BAl2PAs2 in P3m1; PBEsol; V/N: 19 Å³ per atom
rock-salt zirconium(III) nitride, biaxially strained by -1% in the (001) plane; PBEsol; V/N: 12 Å³ per atom; vs experiment: unstrained ZrN (Fm-3m): volume = 11.99 Å³/atom (diffraction)
bcc elemental barium, -1.2% strain applied along the [111] axis; optB86b-vdW; V/N: 58 Å³ per atom; vs experiment: unstrained Ba (Im-3m): volume = 62.50 Å³/atom (5 K, diffraction)
3C-carborundum, biaxially strained by +0.5% in the (001) plane; PBE+D3(BJ); V/N: 10 Å³ per atom; vs experiment: unstrained SiC (F-43m): volume = 10.35 Å³/atom (diffraction)
LiAlSi in F-43m; PBEsol; V/N: 17 Å³ per atom; vs experiment: volume = 17.38 Å³/atom (diffraction)
RuCuAg in P3m1; optB88-vdW; V/N: 15 Å³ per atom
LaAl2Ge2 in P-3m1; PBEsol; V/N: 22 Å³ per atom; vs experiment: volume = 22.43 Å³/atom (diffraction)
Ti2InC in P63/mmc, +2% biaxial strain in the (0001) plane; PBEsol; V/N: 15 Å³ per atom
β-cristobalite silicon(IV) oxide in I-42d; BKS (force field) (remark: doubtful); V/N: 17 Å³ per atom; vs experiment: SiO2 (P3221): volume = 12.55 Å³/atom (diffraction)
Al2BP3 in P3m1; PET-OMat-S (machine-learned potential); V/N: 18 Å³ per atom
D022 vanadium trialuminide, +3% strain applied along the [110] axis; r2SCAN; V/N: 15 Å³ per atom
Sn3Se2Te in P-3m1; PET-OMAD-S (machine-learned potential); V/N: 28 Å³ per atom
ordered In0.75Ga0.25P in P-4m2; PBEsol; V/N: 24 Å³ per atom
Bi2Mg2Ba in P-3m1; PET-MAD-S 1.6 (machine-learned potential); V/N: 35 Å³ per atom; vs experiment: volume = 33.63 Å³/atom (diffraction)
hcp elemental tin; r2SCAN; V/N: 27 Å³ per atom; vs experiment: Sn (I41/amd): volume = 27.06 Å³/atom (298 K, diffraction)
Ga2La in P6/mmm; r2SCAN; V/N: 24 Å³ per atom; vs experiment: volume = 23.79 Å³/atom (diffraction)
ScGaAlN3 in I4mm; SCAN; V/N: 10 Å³ per atom
NiCuAl3 in P3m1; PBE; V/N: 14 Å³ per atom
zinc-blende ZnTe, biaxially strained by +3% in the (001) plane; PET-OMAD-S (machine-learned potential); V/N: 29 Å³ per atom; vs experiment: unstrained ZnTe (F-43m): volume = 28.22 Å³/atom (diffraction)
rock-salt calcium monoselenide in Fm-3m; MACE-MPA-0 (machine-learned potential); V/N: 27 Å³ per atom
ZnPb2STe2 in P-3m1; LDA; V/N: 26 Å³ per atom
Ca2N in R-3m, +0.75% biaxial strain in the (0001) plane; revPBE; V/N: 25 Å³ per atom; vs experiment: unstrained Ca2N (R-3m): volume = 24.02 Å³/atom (298 K, diffraction)
cubic antiperovskite K3IO; r2SCAN; V/N: 30 Å³ per atom; vs experiment: volume = 29.49 Å³/atom (diffraction)
ordered LiZnAs0.5P0.5 in P-4m2; PET-OMAD-S (machine-learned potential); V/N: 16 Å³ per atom
half-Heusler NiMgSb in F-43m; PBEsol; V/N: 18 Å³ per atom
columbium (Nb) in Im-3m, under 12 GPa pressure; PBEsol; V/N: 17 Å³ per atom; vs experiment: Nb (Im-3m) at ambient pressure: volume = 18.56 Å³/atom (diffraction)
ScGaN2 in R-3m, +2% biaxial strain in the (0001) plane; PBE; V/N: 11 Å³ per atom
ordered AlAs0.25P0.75 in P-4m2; PBEsol; V/N: 21 Å³ per atom
antifluorite disodium telluride, under 2 GPa pressure; PET-OMat-S (machine-learned potential); V/N: 30 Å³ per atom; vs experiment: Na2Te (Fm-3m) at ambient pressure: volume = 32.60 Å³/atom (diffraction)
palladinite (palladous oxide), under 10 GPa pressure; RPBE; V/N: 13 Å³ per atom; vs experiment: PdO (P42/mmc) at ambient pressure: volume = 12.23 Å³/atom (diffraction)
zinc-blende GaAs in F-43m, at 8 GPa; GFN1-xTB (tight binding); V/N: 22 Å³ per atom; vs experiment: GaAs (F-43m) at ambient pressure: volume = 22.59 Å³/atom (diffraction)
iron diarsenide (FeAs2) in Pnnm, +3% strain applied along the [100] axis; PET-MAD-S 1.6 (machine-learned potential); V/N: 15 Å³ per atom; vs experiment: unstrained FeAs2 (Pnnm): volume = 15.24 Å³/atom (diffraction)